compound  space group  case  functional  remark  result  experiment
ZrTiGe2Si2  F222  -  PET-OMat-S (machine-learned potential)  without LO-TO splitting  ω_max(Γ) 306 1/cm  -
(11-20)-oriented hexagonal SnGe surface  #186  H-terminated 6.5 Å slab  PW91  -  ionization energy 4.99 eV  -
Mn2IrAu  P4/mmm  (110) surface, 7.9 Å film  DFT-PBE  not the ground state  D(E) averaged from about 0.2 eV below to about 0.2 eV above E_F 0.988 states/eV per atom; spin polarization around the Fermi energy 13.33 %; largest single-site spin moment (m_max) 4.189 Bohr magnetons  -
MnS2  Pa-3  (001) surface, 5.4 Å film  DFT-PBEsol  -  largest single-site spin moment (m_max) 2.650 Bohr magnetons  -
BiSbSeTe2  -  neutral Te-on-Se antisite in a sheet, cell size N_atoms = 35  DFT-PBEsol  doubtful  ionization energy 4.31 eV  -
antifluorite lithium selenide  -  -  SCAN  -  cell volume per atom 18.0 Å^3/atom  volume = 18.05 Å³/atom (diffraction)
LiMgAs  F-43m  (110) surface, 4.4 Å film  DFT-r2SCAN  -  average nearest-neighbor distance 2.572 Å; vertical distance between the film's topmost and bottommost nuclei 2.380 Å; shortest interatomic contact 2.539 Å  -
rhombohedral Pb5S4Se  #166  -  DFT-PBEsol  -  cell volume per atom 26.1 Å^3/atom  -